Computed values

Q: What does r2SCAN give for indium aluminum nitride (InAl3N4) [Amm2] (under biaxial strain of +3% in the (001) plane) (remark: without LO-TO splitting)?
A: The ω_max(Γ) is 730 cm-1.

Q: What does HSE06 give for HfPtNiZn [F-43m] (+2% biaxial strain in the (111) plane, other dimensions held) (remark: without LO-TO splitting)?
A: The ω_max(Γ) is 161 cm-1.

Q: What does HSE06 give for zinc indium tin nitride (ZnIn2SnN4) [I-42m] (remark: without LO-TO splitting)?
A: The ω_max(Γ) is 650 cm-1.

Q: What does PBEsol give for TaMoCN [R3m] (remark: without LO-TO splitting)?
A: The ω_max(Γ) is 728 cm-1.

Q: What does PBEsol give for rubidium beryllium chloride (RbBeCl3) [Cmc21] (uniaxially strained by +0.8% along [001]) (remark: without LO-TO splitting)?
A: The ω_max(Γ) is 625 cm-1.

Task: estimate the r2SCAN result for SrNi3 intermetallic [R-3m] (remark: without LO-TO splitting).
Answer: ω_max(Γ) 283 cm-1

Task: estimate the PBEsol result for MgAg2Al2 [C2/m] (at 3 GPa) (remark: without LO-TO splitting).
Answer: ω_max(Γ) 357 cm-1

Q: What does r²SCAN+rVV10 give for SrGe2Br6 [C2/m] (remark: without LO-TO splitting)?
A: The ω_max(Γ) is 183 cm-1.

Task: estimate the HSE06+D3 result for rhombohedral Se [R-3] (at 2 GPa) (remark: without LO-TO splitting).
Answer: ω_max(Γ) 261 cm-1
Measurements on Se (trigonal, P3121) at ambient pressure find a highest zone-centre phonon of 233 cm⁻¹ (vibrational spectroscopy).

Q: What does SevenNet-l3i5 (machine-learned potential) give for PbCl2 [P21/m] (remark: without LO-TO splitting)?
A: The ω_max(Γ) is 181 cm-1.

Task: estimate the PBEsol result for Al3GaC2O2 [Fmm2] (remark: without LO-TO splitting).
Answer: ω_max(Γ) 802 cm-1

Q: What does EAM (force field) give for Ni3PdAg intermetallic [C2/c] (remark: without LO-TO splitting)?
A: The ω_max(Γ) is 250 cm-1.